Computed values

Li3LaAs2 (space group P-3m1)
functional: r²SCAN+rVV10
bulk modulus B_0: 55 GPa

zinc blende FeN
functional: PBEsol
bulk modulus B_0: 299 GPa
measured: FeN (P63/mmc): bulk modulus 198 GPa (synchrotron powder XRD in a diamond anvil cell)

PdAs3 (space group Im-3)
functional: r2SCAN
bulk modulus B_0: 97 GPa

LiZn3Se4 (space group I-42m)
functional: r²SCAN+rVV10
bulk modulus B_0: 52 GPa

Ge5S6 (space group R-3m)
functional: r²SCAN+D4
bulk modulus B_0: 31 GPa

Ca5Al2Sb6 (space group Pbam)
functional: r²SCAN+rVV10
bulk modulus B_0: 45 GPa
measured: bulk modulus 39.4 GPa (polycrystal, 300 K, ultrasonic sound velocities)

NdPdBi (space group F-43m)
functional: r²SCAN+rVV10
bulk modulus B_0: 85 GPa

BaCa2MgSi2O8 (space group P-3)
functional: r2SCAN
bulk modulus B_0: 115 GPa